r²SCAN predicts that monoclinic ZrSi₂O₆ in C2, monoclinic (remark: doubtful: it includes the strain energy of another functional's geometry) has an energy of formation of -3.2 eV per atom.
HSE06@PBE predicts that monoclinic ordered MoTe₀.₇₅S₁.₂₅ in Cm, monoclinic (-1.5% biaxial strain in the (100) plane) has a calculated smallest direct gap of 1.337 eV.
PET-MAD-S 1.6 (machine-learned potential) predicts that Ti2VCN2 in P-3m1 (-0.8% uniaxial strain along [0001]) has a volume of 9 Å³ per atom.
GGA-PBEsol gives monoclinic SiSe₂ in C2, monoclinic (+1% biaxial strain in the (001) plane) a longest distance from Si to its first shell of neighbours of 2.330 Å and a strain normal to the (001) plane of -0.444 %.
GGA-PBEsol gives a 2D sheet of VSeTe (+0.75% uniaxial strain in its plane, at right angles to a shortest lattice vector) (remark: doubtful) a work function of 5.3 eV.
GGA-PBEsol predicts that rhombohedral MgHf in R3̄m, rhombohedral has a density of states within about 0.2 eV of the Fermi level of 0.614 states/eV per atom and a mean Fermi velocity of 3.935 10⁵ m/s.
r2SCAN+SOC gives LiCaGa in P-6m2 a volume of 23 Å³ per atom.
MACE-MPA-0 (machine-learned potential) gives TiSi in Cmmm an energy of formation of -0.5 eV per atom. When TiSi (Pnma) is measured, the formation enthalpy is -145 kJ/mol (direct reaction calorimetry).
GGA-PBEsol gives alpha-cristobalite SiO₂ in P4₁2₁2, tetragonal a lowest optical phonon at the zone centre (negative if imaginary) of 44.01 cm⁻¹, a mean electronic relative permittivity of 2.252, a long-wavelength refractive index (mean over directions) of 1.501 and a birefringence (extraordinary less ordinary index) of -0.004. As measured, it has an electronic permittivity of 2.211 (in the basal plane), a refractive index of 1.49 (cristobalite, at 589 nm, single listed index) and a size of the birefringence of 0.003 (α-cristobalite, single crystal, average value for the natural mineral).
DFT-LDA predicts that GeSiO4 in Cmmm (+1.5% biaxial strain in the (001) plane) has a static permittivity of 13.
GLLB-SC predicts that tetragonal PbZrO₂Se in P4/mmm, tetragonal (at 7.5 GPa) (remark: doubtful) has a hole mass (harmonic mean over directions) of 0.180 m_e.
DFT-LDA gives GeZnO2 in P3m1 (on the lattice of CdZnO2) a calculated smallest direct gap of 1.353 eV.
r²SCAN gives rhombohedral CaSb₂TiS₆ in R3, rhombohedral (remark: doubtful: it includes the strain energy of another functional's geometry) an energy of formation of -1.0 eV per atom.
r²SCAN gives tetragonal BaCuRuAs₂ in I4̄m2, tetragonal (+1.5% biaxial strain in the (001) plane) a density of states within about 0.2 eV of the Fermi level of 0.656 states/eV per atom, an energy relative to the unstrained cell of 2.880 meV/atom and a mean in-plane stress, positive in tension of 1.488 GPa.
PW91 gives B4 ZnO (+1.5% biaxial strain in the (0001) plane) a calculated smallest direct gap of 0.850 eV. Experimentally, unstrained ZnO (P63mc) has a band gap of 3.37 eV (powder, 10 K, photoluminescence).
GGA-PBE gives Sc2GaN3 in P-3m1 (-2.25% biaxial strain in the (0001) plane) a lattice constant a of 3.090 Å, a lattice constant c of 7.664 Å, a density of 5.285 g/cm³, a mean distance to the nearest neighbour of 2.183 Å, a shortest distance from Sc to its first shell of neighbours of 2.207 Å and a longest distance from Sc to its first shell of neighbours of 2.224 Å.
GGA-PBE predicts that tetragonal NbNiAl₂ in I4̄m2, tetragonal (remark: doubtful: it includes the strain energy of another functional's geometry) has an energy of formation of -0.3 eV per atom.
r²SCAN gives Si in P63/mmc a density of states within about 0.2 eV of the Fermi level of 0.377 states/eV per atom.
optB88-vdW predicts that cubic ordered ZnSe₀.₇₅S₀.₂₅ in Pm3̄m, cubic has a bulk modulus of 75 GPa.
rSCAN gives rhombohedral InGaO₃ in R3c, rhombohedral a calculated band gap of 2.4 eV. As measured, InGaO3 (β-Ga2O3 type, C2/m) has a band gap of 3.3 eV (approximate).
SevenNet-0 (machine-learned potential) gives monoclinic SrLiFeO₃ in P2/m, monoclinic a volume of 14 Å³ per atom.
GGA-PBEsol gives cubic Pb₃CdTaP₄ in P4̄3m, cubic (at 8 GPa) a volume of 25 Å³ per atom.
DFT-LDA predicts that Pb2HfTiO6 in P4/mmm (on the lattice of Pb2HfZrO6) (remark: doubtful) has a hole mass (harmonic mean over directions) of 1.681 m_e.
DFT-LDA predicts that monoclinic ordered GeS₀.₂₅Se₁.₇₅ in C2, monoclinic has an energy of formation of -0.2 eV per atom.